According to r2SCAN, MgFeAu in Amm2 (at 5 GPa) has a volume of 15 A^3/atom.
At the PET-OMat-S+D3(BJ) (machine-learned potential) level, hexagonal BiTeCl (bismuth tellurochloride) in #186 (+4.5% isotropic strain within the (0001) plane) shows a volume of 33 A^3/atom.
At the RPBE level, cubic Li2PdIn in #216 (under uniaxial strain of -2% in the [111] direction) shows a volume of 17 A^3/atom.
According to LDA, trigonal Cr5Te8 in #164 (at a pressure of 0.5 GPa) has a volume of 23 A^3/atom.
At the PBEsol level, beta-yttrium disilicate in #12 (+1.5% isotropic strain within the (001) plane) shows a volume of 13 A^3/atom. As measured, unstrained Y2Si2O7 (C2/m) has a volume of 12.91 Å³/atom (100 K, diffraction).
According to PBE, tetragonal YBaCuFeO5 in #99 (-1.5% isotropic strain within the (001) plane) has a volume of 13 A^3/atom.
At the PBE level, rhombohedral ScGa2AlO6 in #146 shows a volume of 10 A^3/atom.
According to PET-OMat-S (machine-learned potential), Cd2SnGeO6 in R3 has a volume of 12 A^3/atom.